Simulation summary

Task: estimate the HISS result for a Ba-for-Zr substitution in dizirconium silicide (space group #140) (1 out of 16).
Answer: density of states N(E) averaged over approximately E<sub>F</sub> ± 0.4 eV 0.463 states/eV per atom

Q: What does WC give for a C-for-O substitution in magnesium orthogermanate (space group #227) (1 out of 32) (remark: doubtful: it includes the strain energy of another functional's geometry)?
A: The energy of substitution is 7.88 eV.

Q: What does hybrid DFT (HSE06) give for the (100) surface of MnCu4S5 (space group I-4) (8.1 Å film)?
A: The calculated electronic band gap is 0.00 eV.

Task: estimate the DFT-PBEsol result for Ag1 Au1 Zr2 (space group #139).
Answer: heat of formation -0.32 eV atom⁻¹

Q: What does r2SCAN+D3(BJ) give for Zr substituting for Bi in Bi4Si3O12 (space group I-43d) (1 in 8)?
A: The calculated largest gap near E<sub>F</sub> is 3.559 eV and the calculated E<sub>gap</sub> (HOMO-LUMO) is 0.723 eV.
As measured, undoped Bi4Si3O12 (I-43d) has an optical gap of 4.35 eV (single crystal, transmission cut-off wavelength).

Task: estimate the DFT (r2SCAN) result for TiTaCo2Al4 (space group Pmm2).
Answer: density of states N(E) averaged over approximately E<sub>F</sub> ± 0.4 eV 0.459 states/eV per atom

Q: What does hybrid DFT (HSE06) give for a Bi-for-Cu substitution (4-fold site) in Cu2 O5 S1 (space group #12) (doped with 12.5% bismuth) (remark: doubtful)?
A: The calculated largest gap near E<sub>F</sub> is 1.576 eV, the calculated E<sub>gap</sub> (HOMO-LUMO) is 1.576 eV, the total spin magnetic moment of the cell is 2 μB and the largest on-site spin moment is 0.763 μB.

Q: What does DD-r2SCANH give for a Co-for-Hf substitution in tetragonal perovskite strontium hafnium oxide (1 out of 6) (remark: doubtful: the run may have ended in a false, metastable or unconverged electronic or spin state)?
A: The largest on-site spin moment is 0.690 μB.

Q: What does HSE12 give for Nb5Mo4 (space group P-3m1)?
A: The density of states N(E) averaged over approximately E<sub>F</sub> ± 0.2 eV is 0.546 states/eV per atom.

Q: What does hybrid DFT (HSE06) give for Li2 Mo2 O10 U1 (space group #2)?
A: The calculated largest gap near E<sub>F</sub> is 4.647 eV and the calculated E<sub>gap</sub> (HOMO-LUMO) is 4.647 eV.

Q: What does HSEsol give for a Cd-for-Mg substitution in In1 Ir2 Mg1 (space group #225) (1 out of 8)?
A: The density of states N(E) averaged over approximately E<sub>F</sub> ± 0.4 eV is 0.233 states/eV per atom.

Q: What does hybrid DFT (HSE06) give for Mn2 Ta3 W1(110) (space group #123) (8.7-Å-thick slab)?
A: The WF is 4.93 eV.

Q: What does DFT-PBEsol give for a Sb-for-Ge substitution in Ca5 Ga1 Ge2 (space group #140) (1 out of 8)?
A: The energy of substitution is -0.57 eV.

Task: estimate the DFT (r2SCAN) result for Ru1 Ta1 (space group #65).
Answer: average volume per atom 15.7 A^3/atom
In experiments on Ru1 Ta1 (P4/mmm), the volume is 15.96 Å³/atom (diffraction).

Q: What does hybrid DFT (HSE06) give for Co2 Ga1 Ir1(110) (space group #216) (6.2-Å-thick slab)?
A: The net spin moment is 1.09 μ_B/atom.

Q: What does DFT-PBEsol give for Pt1 Si1 Zr1 (space group #186)?
A: The density of states N(E) averaged over approximately E<sub>F</sub> ± 0.4 eV is 0.271 states/eV per atom.